Simulation summary

compound & space group & experiment & functional & remark & result \\
\hline
Ba2Hf7O16 & R-3 & - & DFT-r2SCAN & - & lattice thermal conductivity along a at 300 K by the Boltzmann equation in r2SCAN 3.93 W/(m K); lattice thermal conductivity along b at 300 K by the Boltzmann equation in r2SCAN 3.93 W/(m K); lattice thermal conductivity along c at 300 K by the Boltzmann equation in r2SCAN 6.15 W/(m K); free path beyond which half of the heat is carried at 300 K by the Boltzmann equation in r2SCAN 30.5 nm; mean lattice thermal conductivity with one isotope of each element at 300 K by the Boltzmann equation in r2SCAN 4.68 W/(m K); share of the heat-carrying phonons' scattering that is by four-phonon collisions at 300 K by the Boltzmann equation in r2SCAN 7.5 % \\
Ca$_{3}$Hg$_{3}$Sb$_{4}$ & Cmc2$_{1}$, #36 & - & DFT-r2SCAN & without scattering by electrons; metallic, and in good metals electrons carry most of the heat; the lattice part leaves out scattering by electrons, so may be too high & lattice thermal conductivity along a at 300 K by the Boltzmann equation in r2SCAN 0.29 W/(m K); lattice thermal conductivity along b at 300 K by the Boltzmann equation in r2SCAN 0.25 W/(m K); lattice thermal conductivity along c at 300 K by the Boltzmann equation in r2SCAN 0.39 W/(m K); mean lattice thermal conductivity with one isotope of each element at 300 K by the Boltzmann equation in r2SCAN 0.31 W/(m K); lattice thermal conductivity in its best direction at 300 K by the Boltzmann equation in r2SCAN 0.39 W/(m K) \\
MgCo$_{2}$O$_{4}$ & Pnma, #62 & - & DFT-r2SCAN & - & lattice thermal conductivity along a at 300 K by the Boltzmann equation in r2SCAN 6.77 W/(m K); lattice thermal conductivity along b at 300 K by the Boltzmann equation in r2SCAN 26.25 W/(m K); lattice thermal conductivity along c at 300 K by the Boltzmann equation in r2SCAN 9.59 W/(m K); free path beyond which half of the heat is carried at 300 K by the Boltzmann equation in r2SCAN 24.1 nm; mean lattice thermal conductivity with one isotope of each element at 300 K by the Boltzmann equation in r2SCAN 14.39 W/(m K); share of the heat-carrying phonons' scattering that is by four-phonon collisions at 300 K by the Boltzmann equation in r2SCAN 8.9 % \\
BeAl2SiO6 & Pnma & - & DFT-r2SCAN & - & lattice thermal conductivity along a at 300 K by the Boltzmann equation in r2SCAN 20.92 W/(m K); lattice thermal conductivity along b at 300 K by the Boltzmann equation in r2SCAN 16.08 W/(m K); lattice thermal conductivity along c at 300 K by the Boltzmann equation in r2SCAN 15.65 W/(m K); free path beyond which half of the heat is carried at 300 K by the Boltzmann equation in r2SCAN 37.7 nm; mean lattice thermal conductivity with one isotope of each element at 300 K by the Boltzmann equation in r2SCAN 17.71 W/(m K); share of the heat-carrying phonons' scattering that is by four-phonon collisions at 300 K by the Boltzmann equation in r2SCAN 3.2 % \\
Ti$_{2}$Nb$_{3}$Co$_{4}$CuGe$_{5}$ & C2, #5 & - & DFT-r2SCAN & - & lattice thermal conductivity along a at 300 K by the Boltzmann equation in r2SCAN 17.92 W/(m K); lattice thermal conductivity along b at 300 K by the Boltzmann equation in r2SCAN 19.41 W/(m K); lattice thermal conductivity along c at 300 K by the Boltzmann equation in r2SCAN 17.91 W/(m K); free path beyond which half of the heat is carried at 300 K by the Boltzmann equation in r2SCAN 68.3 nm; mean lattice thermal conductivity with one isotope of each element at 300 K by the Boltzmann equation in r2SCAN 19.28 W/(m K); share of the heat-carrying phonons' scattering that is by four-phonon collisions at 300 K by the Boltzmann equation in r2SCAN 2.8 % \\
ordered Cs$_{1.5}$Rb$_{0.5}$PbGe & C2, #5 & - & r2SCAN+rVV10 & - & lattice thermal conductivity along a at 300 K by the Boltzmann equation in r2SCAN 0.19 W/(m K); lattice thermal conductivity along b at 300 K by the Boltzmann equation in r2SCAN 0.19 W/(m K); lattice thermal conductivity along c at 300 K by the Boltzmann equation in r2SCAN 0.21 W/(m K); free path beyond which half of the heat is carried at 300 K by the Boltzmann equation in r2SCAN 12.8 nm; mean lattice thermal conductivity with one isotope of each element at 300 K by the Boltzmann equation in r2SCAN 0.20 W/(m K); share of the heat-carrying phonons' scattering that is by four-phonon collisions at 300 K by the Boltzmann equation in r2SCAN 16.4 % \\
V$_{2}$CrMnSi & P2$_{1}$2$_{1}$2$_{1}$, #19 & - & DFT-r2SCAN & without scattering by electrons or spins; metallic, and in good metals electrons carry most of the heat; the lattice part leaves out scattering by electrons, so may be too high & lattice thermal conductivity along a at 300 K by the Boltzmann equation in r2SCAN 5.26 W/(m K); lattice thermal conductivity along b at 300 K by the Boltzmann equation in r2SCAN 4.54 W/(m K); lattice thermal conductivity along c at 300 K by the Boltzmann equation in r2SCAN 5.60 W/(m K); mean lattice thermal conductivity with one isotope of each element at 300 K by the Boltzmann equation in r2SCAN 5.15 W/(m K); lattice thermal conductivity in its best direction at 300 K by the Boltzmann equation in r2SCAN 5.60 W/(m K) \\
wurtzite-derived Zn$_{3}$WN$_{4}$ & - & - & DFT-r2SCAN & - & lattice thermal conductivity along a at 300 K by the Boltzmann equation in r2SCAN 36.89 W/(m K); lattice thermal conductivity along b at 300 K by the Boltzmann equation in r2SCAN 33.02 W/(m K); lattice thermal conductivity along c at 300 K by the Boltzmann equation in r2SCAN 41.08 W/(m K); free path beyond which half of the heat is carried at 300 K by the Boltzmann equation in r2SCAN 208.7 nm; mean lattice thermal conductivity with one isotope of each element at 300 K by the Boltzmann equation in r2SCAN 41.97 W/(m K); share of the heat-carrying phonons' scattering that is by four-phonon collisions at 300 K by the Boltzmann equation in r2SCAN 8.5 % \\
ordered Sn$_{0.5}$Ge$_{0.5}$Te & R3m, #160 & - & DFT-r2SCAN & - & lattice thermal conductivity along a at 300 K by the Boltzmann equation in r2SCAN 1.50 W/(m K); lattice thermal conductivity along b at 300 K by the Boltzmann equation in r2SCAN 1.50 W/(m K); lattice thermal conductivity along c at 300 K by the Boltzmann equation in r2SCAN 0.86 W/(m K); free path beyond which half of the heat is carried at 300 K by the Boltzmann equation in r2SCAN 12.0 nm; mean lattice thermal conductivity with one isotope of each element at 300 K by the Boltzmann equation in r2SCAN 1.29 W/(m K); share of the heat-carrying phonons' scattering that is by four-phonon collisions at 300 K by the Boltzmann equation in r2SCAN 13.5 % \\
Zn4Ta2O9 & P-3c1 & - & DFT-r2SCAN & - & lattice thermal conductivity along a at 300 K by the Boltzmann equation in r2SCAN 2.83 W/(m K); lattice thermal conductivity along b at 300 K by the Boltzmann equation in r2SCAN 2.83 W/(m K); lattice thermal conductivity along c at 300 K by the Boltzmann equation in r2SCAN 3.10 W/(m K); free path beyond which half of the heat is carried at 300 K by the Boltzmann equation in r2SCAN 21.8 nm; mean lattice thermal conductivity with one isotope of each element at 300 K by the Boltzmann equation in r2SCAN 2.96 W/(m K); share of the heat-carrying phonons' scattering that is by four-phonon collisions at 300 K by the Boltzmann equation in r2SCAN 15.9 % \\
Ca$_{6}$Sn$_{2}$NF & Fm$\bar{3}$m, #225 & - & DFT-r2SCAN & - & lattice thermal conductivity along a at 300 K by the Boltzmann equation in r2SCAN 3.48 W/(m K); lattice thermal conductivity along b at 300 K by the Boltzmann equation in r2SCAN 3.48 W/(m K); lattice thermal conductivity along c at 300 K by the Boltzmann equation in r2SCAN 3.48 W/(m K); free path beyond which half of the heat is carried at 300 K by the Boltzmann equation in r2SCAN 18.7 nm; mean lattice thermal conductivity with one isotope of each element at 300 K by the Boltzmann equation in r2SCAN 3.54 W/(m K); share of the heat-carrying phonons' scattering that is by four-phonon collisions at 300 K by the Boltzmann equation in r2SCAN 15.6 % \\
ordered W$_{0.5}$Mo$_{0.5}$TeS & Pmma, #51 & - & r2SCAN+rVV10 & - & lattice thermal conductivity along a at 300 K by the Boltzmann equation in r2SCAN 2.38 W/(m K); lattice thermal conductivity along b at 300 K by the Boltzmann equation in r2SCAN 40.51 W/(m K); lattice thermal conductivity along c at 300 K by the Boltzmann equation in r2SCAN 33.40 W/(m K); free path beyond which half of the heat is carried at 300 K by the Boltzmann equation in r2SCAN 144.7 nm; mean lattice thermal conductivity with one isotope of each element at 300 K by the Boltzmann equation in r2SCAN 27.06 W/(m K); share of the heat-carrying phonons' scattering that is by four-phonon collisions at 300 K by the Boltzmann equation in r2SCAN 2.0 % \\
ordered In$_{0.5}$Ga$_{0.5}$As$_{0.5}$P$_{0.5}$ & R3m, #160 & - & r2SCAN+rVV10 & - & lattice thermal conductivity along a at 300 K by the Boltzmann equation in r2SCAN 22.57 W/(m K); lattice thermal conductivity along b at 300 K by the Boltzmann equation in r2SCAN 22.57 W/(m K); lattice thermal conductivity along c at 300 K by the Boltzmann equation in r2SCAN 20.34 W/(m K); free path beyond which half of the heat is carried at 300 K by the Boltzmann equation in r2SCAN 238.6 nm; mean lattice thermal conductivity with one isotope of each element at 300 K by the Boltzmann equation in r2SCAN 22.01 W/(m K); share of the heat-carrying phonons' scattering that is by four-phonon collisions at 300 K by the Boltzmann equation in r2SCAN 14.0 % \\
NaLuMg$_{6}$S$_{8}$ & R3m, #160 & - & DFT-r2SCAN & - & lattice thermal conductivity along a at 300 K by the Boltzmann equation in r2SCAN 11.01 W/(m K); lattice thermal conductivity along b at 300 K by the Boltzmann equation in r2SCAN 11.01 W/(m K); lattice thermal conductivity along c at 300 K by the Boltzmann equation in r2SCAN 1.86 W/(m K); free path beyond which half of the heat is carried at 300 K by the Boltzmann equation in r2SCAN 27.4 nm; mean lattice thermal conductivity with one isotope of each element at 300 K by the Boltzmann equation in r2SCAN 8.22 W/(m K); share of the heat-carrying phonons' scattering that is by four-phonon collisions at 300 K by the Boltzmann equation in r2SCAN 15.6 % \\
CuPd$_{3}$O$_{4}$ & Pnnm, #58 & - & r2SCAN+rVV10 & without scattering by spins & lattice thermal conductivity along a at 300 K by the Boltzmann equation in r2SCAN 53.87 W/(m K); lattice thermal conductivity along b at 300 K by the Boltzmann equation in r2SCAN 57.43 W/(m K); lattice thermal conductivity along c at 300 K by the Boltzmann equation in r2SCAN 57.56 W/(m K); mean lattice thermal conductivity with one isotope of each element at 300 K by the Boltzmann equation in r2SCAN 61.13 W/(m K); lattice thermal conductivity in its best direction at 300 K by the Boltzmann equation in r2SCAN 57.56 W/(m K) \\
CsRbInSb$_{2}$ & Pnma, #62 & - & r2SCAN+rVV10 & - & lattice thermal conductivity along a at 300 K by the Boltzmann equation in r2SCAN 0.41 W/(m K); lattice thermal conductivity along b at 300 K by the Boltzmann equation in r2SCAN 0.36 W/(m K); lattice thermal conductivity along c at 300 K by the Boltzmann equation in r2SCAN 0.28 W/(m K); free path beyond which half of the heat is carried at 300 K by the Boltzmann equation in r2SCAN 14.9 nm; mean lattice thermal conductivity with one isotope of each element at 300 K by the Boltzmann equation in r2SCAN 0.35 W/(m K); share of the heat-carrying phonons' scattering that is by four-phonon collisions at 300 K by the Boltzmann equation in r2SCAN 11.0 % \\
CsScBr$_{4}$ & P$\bar{1}$, #2 & - & DFT-r2SCAN & - & lattice thermal conductivity along a at 300 K by the Boltzmann equation in r2SCAN 0.35 W/(m K); lattice thermal conductivity along b at 300 K by the Boltzmann equation in r2SCAN 0.46 W/(m K); lattice thermal conductivity along c at 300 K by the Boltzmann equation in r2SCAN 0.20 W/(m K); free path beyond which half of the heat is carried at 300 K by the Boltzmann equation in r2SCAN 3.0 nm; mean lattice thermal conductivity with one isotope of each element at 300 K by the Boltzmann equation in r2SCAN 0.32 W/(m K); share of the heat-carrying phonons' scattering that is by four-phonon collisions at 300 K by the Boltzmann equation in r2SCAN 21.5 % \\
YScO$_{2}$(O$_{2}$) & Cm, #8 & - & DFT-r2SCAN & - & lattice thermal conductivity along a at 300 K by the Boltzmann equation in r2SCAN 13.72 W/(m K); lattice thermal conductivity along b at 300 K by the Boltzmann equation in r2SCAN 12.19 W/(m K); lattice thermal conductivity along c at 300 K by the Boltzmann equation in r2SCAN 11.18 W/(m K); free path beyond which half of the heat is carried at 300 K by the Boltzmann equation in r2SCAN 35.4 nm; mean lattice thermal conductivity with one isotope of each element at 300 K by the Boltzmann equation in r2SCAN 12.35 W/(m K); share of the heat-carrying phonons' scattering that is by four-phonon collisions at 300 K by the Boltzmann equation in r2SCAN 3.5 % \\
RaSiO$_{3}$ & C2/c, #15 & - & DFT-r2SCAN & - & lattice thermal conductivity along a at 300 K by the Boltzmann equation in r2SCAN 2.16 W/(m K); lattice thermal conductivity along b at 300 K by the Boltzmann equation in r2SCAN 2.20 W/(m K); lattice thermal conductivity along c at 300 K by the Boltzmann equation in r2SCAN 2.60 W/(m K); free path beyond which half of the heat is carried at 300 K by the Boltzmann equation in r2SCAN 57.4 nm; mean lattice thermal conductivity with one isotope of each element at 300 K by the Boltzmann equation in r2SCAN 2.40 W/(m K); share of the heat-carrying phonons' scattering that is by four-phonon collisions at 300 K by the Boltzmann equation in r2SCAN 6.7 % \\
AuCu2AgDy4Sr4Te6Se6 & Pm, no. 6 & - & r2SCAN+rVV10 & - & lattice thermal conductivity along a at 300 K by the Boltzmann equation in r2SCAN 0.41 W/(m K); lattice thermal conductivity along b at 300 K by the Boltzmann equation in r2SCAN 0.98 W/(m K); lattice thermal conductivity along c at 300 K by the Boltzmann equation in r2SCAN 0.70 W/(m K); free path beyond which half of the heat is carried at 300 K by the Boltzmann equation in r2SCAN 22.8 nm; mean lattice thermal conductivity with one isotope of each element at 300 K by the Boltzmann equation in r2SCAN 0.70 W/(m K); lattice thermal conductivity in its best direction at 300 K by the Boltzmann equation in r2SCAN 0.98 W/(m K) \\
Pt2HfO6 & P-31m & - & DFT-r2SCAN & - & lattice thermal conductivity along a at 300 K by the Boltzmann equation in r2SCAN 35.24 W/(m K); lattice thermal conductivity along b at 300 K by the Boltzmann equation in r2SCAN 35.24 W/(m K); lattice thermal conductivity along c at 300 K by the Boltzmann equation in r2SCAN 23.17 W/(m K); free path beyond which half of the heat is carried at 300 K by the Boltzmann equation in r2SCAN 113.9 nm; mean lattice thermal conductivity with one isotope of each element at 300 K by the Boltzmann equation in r2SCAN 31.53 W/(m K); share of the heat-carrying phonons' scattering that is by four-phonon collisions at 300 K by the Boltzmann equation in r2SCAN 2.7 % \\
CuAlTeS & Cc, #9 & - & DFT-r2SCAN & - & lattice thermal conductivity along a at 300 K by the Boltzmann equation in r2SCAN 6.69 W/(m K); lattice thermal conductivity along b at 300 K by the Boltzmann equation in r2SCAN 6.08 W/(m K); lattice thermal conductivity along c at 300 K by the Boltzmann equation in r2SCAN 7.65 W/(m K); free path beyond which half of the heat is carried at 300 K by the Boltzmann equation in r2SCAN 199.2 nm; mean lattice thermal conductivity with one isotope of each element at 300 K by the Boltzmann equation in r2SCAN 6.97 W/(m K); share of the heat-carrying phonons' scattering that is by four-phonon collisions at 300 K by the Boltzmann equation in r2SCAN 10.6 % \\
Zn$_{2}$BiSb$_{3}$ & P2$_{1}$/c, #14 & - & DFT-r2SCAN & - & lattice thermal conductivity along a at 300 K by the Boltzmann equation in r2SCAN 3.37 W/(m K); lattice thermal conductivity along b at 300 K by the Boltzmann equation in r2SCAN 3.71 W/(m K); lattice thermal conductivity along c at 300 K by the Boltzmann equation in r2SCAN 6.11 W/(m K); free path beyond which half of the heat is carried at 300 K by the Boltzmann equation in r2SCAN 108.6 nm; mean lattice thermal conductivity with one isotope of each element at 300 K by the Boltzmann equation in r2SCAN 4.37 W/(m K); share of the heat-carrying phonons' scattering that is by four-phonon collisions at 300 K by the Boltzmann equation in r2SCAN 12.9 % \\
tungstenite (WS$_{2}$) & P6$_{3}$/mmc, #194 & thermal conductivity = 124 W/(m K) (in the basal plane, 295 K), thermal conductivity = 2.9 W/(m K) (along c, 295 K, frequency-domain thermoreflectance) & r2SCAN+rVV10 & - & lattice thermal conductivity along a at 300 K by the Boltzmann equation in r2SCAN 201.21 W/(m K); lattice thermal conductivity along b at 300 K by the Boltzmann equation in r2SCAN 201.21 W/(m K); lattice thermal conductivity along c at 300 K by the Boltzmann equation in r2SCAN 3.88 W/(m K); free path beyond which half of the heat is carried at 300 K by the Boltzmann equation in r2SCAN 370.3 nm; mean lattice thermal conductivity with one isotope of each element at 300 K by the Boltzmann equation in r2SCAN 185.19 W/(m K); share of the heat-carrying phonons' scattering that is by four-phonon collisions at 300 K by the Boltzmann equation in r2SCAN 5.0 % \\